{"compound": "MnFe7", "space_group": "Cmmm", "system": "+0.5% biaxial strain in the (010) plane", "method": "PBEsol", "unit cell dimension a [Å]": 2.792, "b [Å]": 3.914, "cell length c [Å]": 15.90, "ρ_calc [g/cm3]": 8.524, "mean nearest-neighbour distance [Å]": 2.404, "smallest first-neighbour distance of manganese [Å]": 2.404}
{"compound": "Ti3Zr2N5", "space_group": "I4/mmm", "method": "PBEsol", "unit cell dimension a [Å]": 3.091, "cell length c [Å]": 21.83, "ρ_calc [g/cm3]": 6.305, "mean nearest-neighbour distance [Å]": 2.128, "smallest first-neighbour distance of zirconium [Å]": 2.186, "d_max from Zr to its first coordination shell [Å]": 2.223}
{"compound": "ReWSSe3", "space_group": "P3m1", "method": "r2SCAN", "remark": "doubtful: it includes the strain energy of another functional's geometry", "ΔHf [eV atom⁻¹]": -0.4}
{"compound": "W3Ta3C2N", "space_group": "P3", "method": "r2SCAN", "ρ_calc [g/cm3]": 16.07, "mean nearest-neighbour distance [Å]": 2.119, "unit cell dimension a [Å]": 5.269, "cell length c [Å]": 4.868, "average distance from the W site to its 3 nearest neighbors [Å]": 2.107}
{"compound": "GaInO3", "space_group": "R-3c", "method": "r²SCAN+D3(BJ)", "atomic volume [A^3/atom]": 11, "expt.": "GaInO3 (P63/mmc): volume = 11.42 Å³/atom (diffraction)"}
{"compound": "Cu3AuO8", "space_group": "Amm2", "method": "PBE", "ρ_calc [g/cm3]": 5.846, "mean nearest-neighbour distance [Å]": 1.910, "unit cell dimension a [Å]": 9.750, "b [Å]": 2.896, "cell length c [Å]": 10.37, "average distance from the Au site to its 6 nearest neighbors [Å]": 2.012}
{"compound": "cubic perovskite VPbO3", "method": "r2SCAN", "electronic DOS in a window of about ±0.2 eV centered on the Fermi energy [states/eV per atom]": 0.302, "spin polarization near EF [%]": 99.89, "maximum local spin moment [μB]": 1.070}
{"compound": "open-framework silicon (Si24)", "space_group": "Cmcm", "method": "PET-OMat-S (machine-learned potential)", "atomic volume [A^3/atom]": 22, "expt.": "Si (Fd-3m): volume = 20.02 Å³/atom (diffraction)"}
{"compound": "GeSi4C5", "space_group": "I-4m2", "method": "PBE", "remark": "without LO-TO splitting", "highest Γ-point phonon frequency [cm-1]": 895}
{"compound": "NbSiC2", "space_group": "R3m", "method": "PET-OMAD-S (machine-learned potential)", "bulk modulus B0 [GPa]": 196}
{"compound": "Se5Te", "space_group": "C2", "system": "+3% (010) biaxial strain", "method": "r²SCAN+D3(BJ)", "average electron effective mass [m0]": 0.09}
{"compound": "NbSi3C4", "space_group": "P3m1", "method": "GFN1-xTB (tight binding)", "elastic stiffness constant C33 [GPa]": 335.0, "elastic stiffness constant C44 [GPa]": 57.64, "νH": 0.291, "longitudinal sound velocity vl (polycrystalline) [km/s]": 8.494, "polycrystalline transverse sound velocity [km/s]": 4.613, "elastic Debye temperature θD [K]": 670.5}
{"compound": "Sn2Au3Pd3", "space_group": "Pmm2", "system": "under 12 GPa pressure", "method": "r2SCAN", "d_max from Au to its first coordination shell [Å]": 2.948, "relative volume variation [%]": -6.733}
{"compound": "ScZn2Se3F", "space_group": "P-6m2", "system": "at 2 GPa", "method": "rev-vdW-DF2", "atomic volume [A^3/atom]": 17}
{"compound": "ZnMgO2", "space_group": "Ima2", "system": "under uniaxial strain of +1.5% in the [010] direction", "method": "PBEsol", "atomic volume [A^3/atom]": 12}
{"compound": "GeSi6C7", "space_group": "R3m", "system": "+1% uniaxial strain along [11-20]", "method": "AM05", "average electron effective mass [m0]": 0.41}
{"compound": "dyscrasite (Ag3Sb)", "space_group": "Pmm2", "system": "-2% (100) biaxial strain", "method": "PBE", "electronic DOS in a window of about ±0.2 eV centered on the Fermi energy [states/eV per atom]": 0.302, "mean in-plane stress σ∥ (positive = tensile) [GPa]": -1.212}
{"compound": "AlGa7P2As6", "space_group": "R3", "method": "r²SCAN+D3(BJ)", "remark": "doubtful: so small a gap may close between the k-points", "theoretical VBM–CBM gap [eV]": 0.0}
{"compound": "CoCuAl2", "space_group": "R3m", "method": "EAM (force field)", "remark": "doubtful: it relaxed to a cell whose proportions differ from the given one's by over 8%", "wavenumber of the lowest-lying optical phonon at the Brillouin zone centre (negative if imaginary) [cm-1]": 89.15}
{"compound": "CaLaMn2O6", "space_group": "Fm-3m", "method": "MACE-MPA-0 (machine-learned potential)", "bulk modulus B0 [GPa]": 180, "expt.": "La0.5Ca0.5MnO3 (alloy, orthorhombic perovskite, Pnma): bulk modulus = 172 GPa (300 K, synchrotron powder XRD in diamond anvil cell)"}
{"compound": "CdZnSeTe", "space_group": "Pm", "system": "-2% biaxial strain in the (001) plane", "method": "PBE", "unit cell dimension a [Å]": 6.989, "b [Å]": 4.272, "cell length c [Å]": 7.746, "ρ_calc [g/cm3]": 5.521, "mean nearest-neighbour distance [Å]": 2.579, "smallest first-neighbour distance of selenium [Å]": 2.476}
{"compound": "lead titanate", "space_group": "Pm-3m", "system": "at the lattice parameters of PbSnO3", "method": "GW (G0W0@LDA)", "theoretical VBM–CBM gap [eV]": 2.6}
{"compound": "TiZrSe4", "space_group": "P2/m", "system": "under biaxial strain of +2.4% in the (100) plane, other dimensions fixed", "method": "r²SCAN+D3(BJ)", "mean nearest-neighbour distance [Å]": 2.609, "smallest first-neighbour distance of zirconium [Å]": 2.689, "d_max from Zr to its first coordination shell [Å]": 2.693}
{"compound": "titanium orthosilicate", "space_group": "P2", "system": "under uniaxial strain of +1.5% in the [001] direction", "method": "PBEsol", "theoretical minimum direct band gap [eV]": 4.028}
{"compound": "AlScMgO4", "space_group": "R3m", "system": "under biaxial strain of +1.5% in the (0001) plane, other dimensions fixed", "method": "PBE", "wavenumber of the lowest-lying optical phonon at the Brillouin zone centre (negative if imaginary) [cm-1]": 137.6, "average ε∞": 3.683, "static refractive index n(0) averaged over directions": 1.919, "signed birefringence (nε − nω)": -0.119, "expt.": "unstrained AlScMgO4 (R-3m): refractive index = 1.7489 (at 1690 nm, along c, Mueller-matrix ellipsometry)"}
{"compound": "Ni2YNaF8", "space_group": "I422", "method": "PBE+U", "ΔHf [eV atom⁻¹]": -3.1}
{"compound": "Al3Cu", "space_group": "C2/m", "system": "under uniaxial strain of +2.4% in the [100] direction", "method": "EAM (force field)", "atomic volume [A^3/atom]": 14}
{"compound": "W2TeO9", "space_group": "Cmmm", "method": "PET-OMat-S (machine-learned potential)", "atomic volume [A^3/atom]": 15}
{"compound": "titanium disulfide", "space_group": "P-3m1", "method": "LDA", "wavenumber of the lowest-lying optical phonon at the Brillouin zone centre (negative if imaginary) [cm-1]": 176.5}
{"compound": "barium titanate", "space_group": "Amm2", "system": "under biaxial strain of -3% in the (001) plane, other dimensions fixed", "method": "GW (G0W0@PBE)", "theoretical VBM–CBM gap [eV]": 3.8, "expt.": "unstrained BaTiO3 (perovskite, P4mm): band gap = 3.3 eV (approximate)"}
{"compound": "anatase TiO2", "space_group": "I41/amd", "system": "+1% biaxial strain in the (001) plane", "method": "PBEsol", "(001) out-of-plane strain [%]": -1.462}
{"compound": "Cs2SiBrI5", "space_group": "I4mm", "method": "PBEsol", "remark": "without LO-TO splitting", "highest Γ-point phonon frequency [cm-1]": 311}